DFT results

MACE-MPA-0+D3(BJ) (machine-learned potential) gives a two-dimensional crystal of orthorhombic titanium trisulfide in Cmcm, No. 63 (thickness 1 layer) a cleavage energy of 0.49 J m-2.
DFT (r2SCAN) predicts that the point defect Ta_Zr in monoclinic MnTi4Zr in C2/m, No. 12 (with 16.7% tantalum) has a lattice parameter a of 9.594 Å, a b-axis length of 4.477 Å, a c of 5.525 Å, a mean dopant–neighbour distance over the 14 closest atoms of 2.950 Å and a change in average atomic volume of -1.004 %.
HSE06+D3(BJ) gives a two-dimensional crystal of rhombohedral SnTiZrS6 in R3, No. 146 (2 layers thick) (remark: doubtful: the cells may differ in a second way, such as a distortion that only some of them made, so their differences needn't come from the stated change) a calculated direct gap E_g,dir of 1.762 eV.
DFT-PBEsol gives Ta substituting for W in WCrCo2 in P4/mmm (1 in 8) a substitutional energy of -0.29 eV.
MS0 gives monoclinic AuPdCa2 in P2_1/m, No. 11 (remark: doubtful: it includes the strain energy of another functional's geometry) a formation energy of -0.75 eV per atom.
r2SCAN+D3(BJ) gives trigonal TiHfSe3Te in P3m1, No. 156 (remark: doubtful) a density of electronic states g(E) within roughly 0.4 eV on either side of the Fermi level of 0.340 states/eV per atom.
DFT-PBEsol gives a monoclinic Ti8C2N(001) slab in C2/m, No. 12 (4.5 Å slab) an E_vac − E_F of 4.21 eV.
HSE06+D3(BJ) predicts that Ga2Te5 in C2/m has a calculated E_gap of 0.54 eV. As measured, Ga2Te5 (I4/m) has a smallest direct gap of 1.36 eV (film, optical absorption corrected for scattering).
TM predicts that the point defect Y_Al^{0} in hexagonal Al3PtY3Si2 in P-62m, No. 189 (supercell of 27 atoms) has a density of electronic states g(E) within roughly 0.4 eV on either side of the Fermi level of 0.425 states/eV per atom.
DFT (r2SCAN) gives tetragonal Sc4SiSe3 in I4/mmm, No. 139 a lattice parameter a of 5.449 Å, a c of 11.01 Å, a ρ_calc of 4.519 g cm⁻³, an average nearest-neighbor distance of 2.684 Å and a smallest interatomic separation of 2.614 Å.
SOGGA predicts that a rhombohedral ZrFe6Ge4(0001) slab in R-3m, No. 166 (19.7 Å slab) (remark: not the ground state) has an E_vac − E_F of 4.97 eV.
DFT (r2SCAN) predicts that the point defect O_i^{0} in orthorhombic Sc5As4Se in Immm, No. 71 (30-atom supercell, elemental reference states) has a formation enthalpy of -2.13 eV.
DFT-PBEsol predicts that the point defect Hf_V in orthorhombic VNbO5 in Pnma, No. 62 (sublattice concentration 1/4) (remark: doubtful) has a net spin magnetization integrated over the cell of 0.480 Bohr magnetons and a maximum atom-resolved spin moment of 0.058 Bohr magnetons.
HSE12 gives an orthorhombic iron(II) selenate(100) slab in Pmn2_1, No. 31 (11.9 Å slab) (remark: not the ground state; doubtful: the cell isn't fully relaxed) a net spin moment of 0.67 μ_B/atom.
DFT (r2SCAN) gives the point defect Sr_Ba^{0} (14-fold site) in tetragonal CuSr2Ba2 in P4/mmm, No. 123 (supercell of 30 atoms) an average outward relaxation of the first-neighbor shell around the defect of -0.051 Å and a largest host-atom relaxation distance of 0.051 Å.
DFT (r2SCAN) predicts that orthorhombic Pd2Pt2La4AsP3 in Imm2, No. 44 has a density of electronic states g(E) within roughly 0.4 eV on either side of the Fermi level of 0.328 states/eV per atom and an E_mix (ref. La2PtPdP2 and La2PtPdAs2, both P-6m2) of 3.847 meV/atom.